DFT results

compound & symmetry & case & functional & remark & result & experiment \\
\hline
NbWAl$_{6}$ & C2/m, no. 12 & neutral Al vacancy defect (next to 8 Al, 2 Nb and 2 W), supercell of 24 atoms & DFT (PBEsol) & - & DOS near E$_{F}$ (about ±0.4 eV) 0.206 states/eV per atom & - \\
Sc$_{5}$SnBi$_{4}$ & I4/m, no. 87 & - & HSE06 hybrid DFT & - & DOS near E$_{F}$ (about ±0.4 eV) 0.235 states/eV per atom & - \\
Li3SrNb4O12 & Im-3 & neutral Sr-on-Li antisite, 40-atom cell & r2SCAN-L & - & DOS near E$_{F}$ (about ±0.4 eV) 0.185 states/eV per atom & - \\
Hf$_{2}$Ge & I4/mcm, no. 140 & Cd-for-Ge substitution, on 1 of 8 sublattice sites & r2SCAN+rVV10 & - & DOS near E$_{F}$ (about ±0.4 eV) 0.510 states/eV per atom & - \\
Y$_{5}$InGa$_{2}$ & Fmmm, no. 69 & Tl-for-In substitution, on 1 of 4 sublattice sites & r2SCAN+SOC & - & DOS near E$_{F}$ (about ±0.4 eV) 0.827 states/eV per atom & - \\
Mg2PdBi & P4/mmm & Li substituting for Mg, 1 in 16 & r2SCAN+SOC & - & DOS near E$_{F}$ (about ±0.4 eV) 0.338 states/eV per atom & - \\
ordered Hf$_{0.5}$Ti$_{1.5}$Al & P-3m1, no. 164 & Nb-for-Hf substitution, on 1 of 6 sublattice sites & r2SCAN meta-GGA & - & DOS near E$_{F}$ (about ±0.4 eV) 0.903 states/eV per atom & - \\
Y$_{3}$AlN & Pm-3m, no. 221 & Ga-for-Al substitution, on 1 of 7 sublattice sites & DFT (PBEsol) & - & DOS near E$_{F}$ (about ±0.4 eV) 0.379 states/eV per atom & - \\
RuAg$_{2}$Zn$_{5}$ & Fmmm, no. 69 & - & DFT-LDA & doubtful & DOS near E$_{F}$ (about ±0.4 eV) 0.371 states/eV per atom & - \\
Sc4CNSe2 & P2/m & - & DFT (PBEsol) & - & DOS near E$_{F}$ (about ±0.4 eV) 0.273 states/eV per atom & - \\
Ta$_{2}$Pd$_{9}$Zn & P4/mmm, no. 123 & neutral Pd on the Ta site, supercell of 24 atoms & HISS & - & DOS near E$_{F}$ (about ±0.4 eV) 0.311 states/eV per atom & - \\
Ta$_{3}$Nb$_{4}$CN$_{6}$ & I4mm, no. 107 & Sb-for-Nb substitution (site 3 of 4), 12.5% Sb doping & r2SCAN meta-GGA & - & DOS near E$_{F}$ (about ±0.4 eV) 0.404 states/eV per atom & - \\
Mg$_{5}$Pt$_{20}$Zn$_{13}$Sn$_{2}$ & I4, no. 79 & dopants on nearby sites & HSE12 & - & DOS near E$_{F}$ (about ±0.4 eV) 0.172 states/eV per atom & - \\
Ta$_{5}$NbW$_{6}$ & Immm, no. 71 & neutral W vacancy defect (next to 1 Nb and 7 Ta), supercell of 24 atoms & r2SCAN meta-GGA & - & DOS near E$_{F}$ (about ±0.4 eV) 0.846 states/eV per atom & - \\
BaIr$_{4}$Si$_{4}$ & I4/m, no. 87 & Sb-for-Si substitution, on 1 of 12 sublattice sites & MS-PBEl & - & DOS near E$_{F}$ (about ±0.4 eV) 0.287 states/eV per atom & - \\
gamma′-trinickel aluminide & Pm-3m, no. 221 & - & WC & - & DOS near E$_{F}$ (about ±0.4 eV) 0.946 states/eV per atom; spin polarization P close to the Fermi level -28.23 %; highest spin moment of any atom 0.255 μ_B & ordered moment = 0.075 μB (cubic Cu3Au type (L1_2), for Ni, magnetisation) \\
CsScUSe$_{5}$ & Cmcm, no. 63 & - & HSE06 hybrid DFT & - & DOS near E$_{F}$ (about ±0.4 eV) 0.000 states/eV per atom; highest spin moment of any atom 1.937 μ_B & - \\
CoGa$_{2}$Al$_{6}$ & P31m, no. 157 & neutral Ga vacancy defect, supercell of 54 atoms & r2SCAN+SOC & - & DOS near E$_{F}$ (about ±0.4 eV) 0.325 states/eV per atom & - \\
Sc6Si2C & Fm-3m & W substituting for Sc, 1 in 24 & TM & - & DOS near E$_{F}$ (about ±0.4 eV) 0.864 states/eV per atom & - \\
1T-niobium ditelluride & P-3m1, no. 164 & Bi-for-Te substitution, 12.5% Bi doping & HSE06+D3(BJ) & - & DOS near E$_{F}$ (about ±0.4 eV) 0.539 states/eV per atom & - \\
IrRhNi$_{2}$ & P4mm, no. 99 & - & r2SCAN meta-GGA & - & DOS near E$_{F}$ (about ±0.4 eV) 1.296 states/eV per atom; spin polarization P close to the Fermi level -25.55 %; highest spin moment of any atom 0.824 μ_B & - \\
L12 AuCu$_{3}$ & - & - & MS-B86bl & - & DOS near E$_{F}$ (about ±0.4 eV) 0.295 states/eV per atom & - \\
HfPd4Al3 & R-3m & Zr substituting for Hf, 1 in 4 & DFT (PBEsol) & - & DOS near E$_{F}$ (about ±0.4 eV) 0.472 states/eV per atom & - \\
Fe$_{3}$PtNi$_{8}$ & P2/m, no. 10 & - & DFT-LDA & - & DOS near E$_{F}$ (about ±0.4 eV) 0.935 states/eV per atom; spin polarization P close to the Fermi level -56.89 %; highest spin moment of any atom 2.878 μ_B & - \\